compound, space group, case, method, remark, result, experiment
amorphous InGaZnO4 with 6.9 OH per nm², -, "N atom (bonded to 2 C and Ta; one of 2 alike) of intact adsorbed Ta(NMe2)5, coverage 0.86 per nm²", PBEsol ΔSCF on r2SCAN+rVV10 geometries, "its lab check passed, but had no case like this; one small patch, and a learned potential made the glass; the surface is metastable, as it has a lower form; at best metastable, as a reacted form is lower", N 1s core-electron binding energy (CEBE) from the adsorbate-free substrate's vacuum level on a scale anchored to one measured line 402.20 eV, -
OH-terminated α-cristobalite SiO2(101) bearing 4.9 single Si–OH groups per square nanometer, -, "N atom (in C8H23HfN4; bonded to N, 2 C and Hf) of the adsorbed product of the step O-Hf(NEtMe)3* + Me2NNH2 → O-Hf(NEtMe)2(NHNMe2)* + HNEtMe (earlier: Hf(NEtMe)4 binds at O-H and loses NEtMe as HNEtMe), at a coverage of 0.61/nm²", HSE06 ΔSCF on r2SCAN+rVV10 geometries, "its lab check passed, but had no case like this; the product may have lower forms", N 1s core-electron binding energy (CEBE) from the adsorbate-free substrate's vacuum level on a scale anchored to one measured line 405.89 eV, -
gas-phase ion-pair formation e⁻ + InCl3(NCMe) → InCl3⁻ + MeCN⁺ + e⁻, -, NCMe: acetonitrile, r2SCAN-D4//ωB97X-D3(BJ), not checked against measurements, 0 K thermochemical threshold energy 10.09 eV, -
adsorbed W cluster of size n = 6 on Pt(111), -, unreacted with the surface, DFT-PBEsol, the same calculation in r2SCAN+rVV10 missed its lab check; rests on an intact structure that is metastable against reacting with the surface, energy of the heaped or upright form less the flat-lying form 0.21 eV, -
clean anatase TiO2(101) surface, -, "ordered monolayer of the phosphonic acid C11H25O3P (R-PO(OH)2 → RPO3H* + H*, R = undecyl, H* on a surface anion), packing density 2.58 molecules/nm², 1 per supercell", rev-vdW-DF2, this kind of calculation missed its lab check; such changes were mostly too negative, "work function shift ΔΦ on coating (vacuum-level step, excluding band bending) -1.30 eV", -
Ti + Nb system (two neutral atoms in free space), -, "lowest-energy electronic solution found, vs. two non-interacting atoms", scalar-relativistic MP2, "not checked against measurements; far from CCSD(T), as second order isn't enough", pair potential V(r) at r = 1.3 Å 18.58 eV; pair potential V(r) at r = 1.4 Å 7.801 eV; pair potential V(r) at r = 1.5 Å 1.706 eV; pair potential V(r) at r = 1.6 Å -2.374 eV, -
amorphous In-Ga-Zn-O (In:Ga:Zn = 1:3:2), -, "O atom (neighbours Ga at 1.85 Å (which has 4 O), Ga at 1.99 Å (4 O), Zn at 1.99 Å (4 O), In at 2.37 Å (5 O); 2.45 Å from the defect) at an O vacancy (charge 0; the missing O was bonded to 2 In and 1 Ga; nearest metals In at 1.6 Å, Ga at 1.9 Å, In at 2.0 Å, Ga at 3.2 Å and Ga at 3.2 Å)", HSE06 on r2SCAN geometries, such values missed their lab check; a learned potential made the glass, ¹⁷O C_Q -2.87 MHz; asymmetry parameter of the nuclear quadrupole interaction 0.83, -
third transition state in the aqueous cleavage of the Si-Ge bond of Si(OSiH3)3-GeH3 (a cluster model of SiGe under its native oxide) by HF, -, "3 further explicit waters, etchant at 1 mol/L, associative path; at this point: H transfer", B3LYP-D4/C-PCM, -, length of the Si–Ge bond to the leaving group 4.026 Å; magnitude of the imaginary frequency ν‡ 482 cm⁻¹, -
H at an O vacancy site in amorphous Ga Zn oxide with Ga and Zn in the atomic ratio 2:1, -, "defect charge +1, Ga–H bond of 1.56 Å, H to nearest O 2.66 Å", DFT-r2SCAN, a learned potential made the glass; this method's wavenumbers just missed their lab check, "highest hydrogen mode frequency, harmonic 1928 cm⁻¹; Bader net charge on hydrogen -0.38 e", -
Ti2Rh6B, Fm-3m, -, DFT-r2SCAN, -, a 7.836 Å, "a = 7.819 Å (single crystal, single-crystal structure refinement)"
β-Si3N4, P63/m, "interstitial O next to interstitial O, charge -1, C1 symmetry, atom: the defect's N, with 1 N and 2 Si as neighbours", DFT-r2SCAN, -, "largest wavenumber from the one-atom partial Hessian (rest of the lattice frozen) 1018 cm⁻¹; Einstein-oscillator wavenumber ν̃_E for one atom vibrating along its second-stiffest axis in an otherwise rigid lattice 639 cm⁻¹; ν̃_E (softest axis, all other atoms fixed) 442 cm⁻¹", -
Ru(chd)(CO)3 adsorbed on Al-terminated RuAl(100), -, "chd: 1,3-cyclohexadiene", optB88-vdW//rev-vdW-DF2, "the same calculation in rev-vdW-DF2 missed its lab check on binding energies; an adsorbed state has a lower form, perhaps behind a barrier", "ΔG of adsorption at 200 °C and a pressure of 10 Pa, harmonic adsorbate model 0.10 eV; ΔG of adsorption at 300 °C and a pressure of 10 Pa, harmonic adsorbate model 0.42 eV; ΔG of adsorption at 400 °C and a pressure of 10 Pa, harmonic adsorbate model 0.73 eV", -
"TiO2:Gd,F (rutile, 1 Gd_Ti + 1 F_O in 8 f.u.)", -, "lowest-energy ordering found, stress-free lattice, symmetry P1, ideal rutile axes chosen so that a ≤ b, single domain, mechanically clamped response at 0 K", r2SCAN+rVV10 with PBEsol's Born charges and ε∞, "this method missed its lab check; the cell is polar, so this may be a frozen ferroelectric's response; undoped rutile TiO2 comes out much too soft", lowest principal static dielectric constant 30.8; intermediate principal static dielectric constant 65.1; maximum principal static relative permittivity 93.0, -
Si, Fd-3m, "interstitial O at the 90° Shockley partial, Burgers vector 1/6⟨112⟩, line along ⟨110⟩, glide plane (111), core structure: glide set, with the double-period reconstruction, one defect per 15.4 Å of line", DFT-r2SCAN, "this method missed its lab check; may be wrong, to judge by measurements", binding energy to the dislocation in charge state 0 (positive = attractive) 1.06 eV, -
step in which adsorbed CHCHCHO and adsorbed O react to give adsorbed CCHCHO and adsorbed OH on Cu(111), -, -, optB88-vdW//rev-vdW-DF2, not checked against measurements, "surface reaction energy ΔE, each adsorbate in its own cell -0.19 eV", -
"a-Si2N2O with 1.7 NH2, 3.4 OH and 3.4 NH surface sites per nm²", -, "band of the bend of OH bonded to Si (mixed with the antisymmetric Si-N stretch of NH bonded to two Si; the 2nd highest in wavenumber of 3 such; one mode per cell), cell covering 1.2 square nanometres", rev-vdW-DF2, "such values missed their lab check in r2SCAN+rVV10; one small patch, and a learned potential made the glass", wave number (harmonic) 910 cm⁻¹, -
H on O's site in a stack of monoclinic HfO2(010) between TiN(001) electrodes with 7.5 more O per nm², -, "at interface 1, 2.0 Å away from the last atomic plane of the electrode, bonded to 1×Hf and 1×Ti, 9.4×10¹³ cm⁻²", DFT-HSE06, one site in one model; the defect moves or rebonds away from this site; includes a wider rearrangement of the stack; not checked against measurements, "formation energy at the metal gate Fermi level, chemical potentials from H2 and O2 molecules 1.88 eV", -
the gas-phase reaction Zn(NHMe)2 → Zn(NHMe) + NHMe, -, -, ωB97M(2)//PBE0-D3(BJ), not checked against measurements, BDE at 298 K 325.3 kJ mol⁻¹, -
oxygen vacancy near the interface between a HfO2/SiO2 stack and Si0.75Ge0.25(001) strained to the silicon lattice, -, "0.3 Å into the Si0.75Ge0.25 from interface 1, the upper (001) face of Si0.75Ge0.25 against SiO2, total charge 0, reaction: Si-Si + NH3 → Si-NH2 + H-Si", HISS, one path at one site in one model; not checked against measurements, "relative energy of the initial state (zero: separated neutral site and NH3 gas molecule) -1.80 eV; E_TS relative to neutral site + NH3(g) 2.23 eV; final-state energy on the reaction path, measured from the unreacted neutral site and isolated NH3 0.68 eV", -
interstitial O at the asymmetric 70° grain boundary (10 -6 -4 1)/(8 -6 -2 -9) in hcp Ru, -, "site ranked 2 of 137 from the most stable by a learned potential, 0.99 solute atoms per nm²", DFT-r2SCAN, not checked against measurements, E_seg relative to the most stable site in bulk Ru (negative if bound) -2.48 eV, -
I⁻ + Br channel of DEA to gaseous IBr, -, -, PBE0-D3(BJ)//ωB97X-D3(BJ), not checked against measurements, 0 K thermochemical threshold energy -1.17 eV, -
"near-interface regular Ga–O bond, a-Al2O3 on a-InGa3Zn2O8", -, "0.9 Å into the amorphous InGa3Zn2O8 from interface 2, total charge 0, reaction: Ga-O + H2O → Ga-OH + H-O", DFT-HSE06, one path at one site in one model; not checked against measurements, barrier height for the reverse reaction 0.83 eV, -
Kr + Pt system (two neutral atoms in free space), -, "lowest-energy electronic solution found, vs. two non-interacting atoms", scalar-relativistic ωB97M-V, not checked against measurements, pair potential V(r) at r = 0.35 Å 9567.4 eV; pair potential V(r) at r = 0.4 Å 6591.1 eV; pair potential V(r) at r = 0.45 Å 4646.4 eV; pair potential V(r) at r = 0.5 Å 3302.2 eV; pair potential V(r) at r = 0.6 Å 1749.7 eV; pair potential V(r) at r = 0.7 Å 1005.9 eV, -
NiCl2(10-14) with one added NiCl2 unit, -, "reaction Ni* + 2 Cl* + Hacac(g) → NiCl(acac)(g) + HCl(g) at the added Ni atom (originally bonded to 4 Cl), 1.44 nm² cell", HSE06-D3(BJ)//r2SCAN+rVV10, r2SCAN+rVV10 missed its lab check on which materials etch, total reaction energy per atom removed 1.20 eV, -
amorphous Al2O3 surface bearing 7.2 OH groups per nm², -, "reaction OH* + BuNH2 → C4H10N* + H2O (BuNH2 = butylamine), cell footprint 1.11 nm²", optB88-vdW//r2SCAN+rVV10, not checked against measurements; one patch of a glass that a learned potential made; the slab has a lower form, "energy of the adsorbed products relative to the separated reactants -0.42 eV; net reaction energy with reactants and products at infinite separation 0.35 eV; overall reaction energy, separated reactants to separated products (annealed surface) 0.19 eV; ΔE_des (gaseous product) 0.77 eV", -
non-crystalline CaMgSi2O6, -, "reaction Ca-O + H2O → Ca-OH + H-O of one molecule with one Ca-O bond, at one 2.45 Å bond picked for a low transition state and for a low product, with the attacked Ca bonded to 5 O, and the leaving O to 1 Si, 1 Mg and 1 Ca at angles of 98° and 137° to the bond", r2SCAN on r2SCAN+rVV10 geometries, the same calculation in r2SCAN+rVV10 missed its lab check on reaction energies; a learned potential made the glass; other bonds change too; the search is unsure in glasses with a metal, ΔE_r with respect to the isolated gas molecule and the empty glass host (exothermic if < 0) -0.99 eV, -
"bare Mo(110) vs. amorphous Si3N4, NH2 and NH densities 4.3 and 4.3 nm⁻²", -, "initial uptake of MoOF4 after the inhibitor aniline (100 Pa; a layer with a one-molecule gap in each cell wherever it stays), precursor partial pressure 10 Pa", transition-state theory on r2SCAN+rVV10 (no better than guessing on published processes), "this method missed its lab check on sticking probabilities; first steps on ideal surfaces, not a film's selectivity; one patch of a glass that a learned potential made; the slab has a lower form; this approach missed its lab check on selectivity; uptake on Mo(110) may be too high", log10 of the uptake selectivity for Mo(110) over Si3N4 (ratio of rates) at 250 °C 0.0; log10 of the uptake selectivity for Mo(110) over Si3N4 (ratio of rates) at 400 °C 0.0; log10 of the uptake selectivity for Mo(110) over Si3N4 (ratio of rates) at 550 °C 0.1, -
Al(111) with 0.9 I per nm² on its terrace, -, "etch step *AlI + *I → AlI2(g) (the Al is an adatom, and takes I from the terrace), 1.10 nm² cell", rev-vdW-DF2//r2SCAN+rVV10, not checked against measurements; the open-shell product is less sure, reaction energy to the separated products 2.11 eV; energy to desorb the gaseous product 2.38 eV, -
"Mo(110), with half a layer of O in threefold hollows (2×1)", -, "N atom (in C2H6N; bonded to 2 C, and to 2 Mo of the surface) of reacted Hf(NMe2)4 (split into C6H18HfN3 (on Mo and O) and C2H6N (on Mo)), coverage 0.89 per nm²", PBEsol ΔSCF on r2SCAN+rVV10 geometries, "its lab check passed, but had no case like this; other products may be lower", N 1s core-level binding energy relative to E_F (calibrated against one experimental peak) 398.47 eV, -
the reaction SiO* → O* + Si* on Al/Ir-terminated IrAl(110), -, -, RPBE//rev-vdW-DF2, not checked against measurements; a pose that displaces a surface atom is lower, "surface reaction energy ΔE, each adsorbate in its own cell 0.57 eV", -
Ta(NH)Cl3* → Ta(NH)Cl2* + Cl* on the N-terminated ε-TaN(10-11) surface, -, -, optB88-vdW//rev-vdW-DF2, "the same calculation in rev-vdW-DF2 missed its lab check; no saddle, as the path falls straight to the products; the top lies below the separated reactants or products", ΔE_max of the proposed path vs. adsorbed reactant -0.02 eV, -
clean TiN(100) surface, -, "O atom (bonded to C, and to Ti of the surface) of intact adsorbed acetone, at a coverage of 0.86/nm²", r2SCAN on r2SCAN+rVV10 geometries, -, "ground-state QTAIM charge of O -1.09 e; QTAIM charge of O in the presence of the core hole, including the hole's charge -0.71 e; extra electrons in the adsorbate's Bader volumes with the core hole relative to the ground state (overestimate of charge transfer) 0.61", -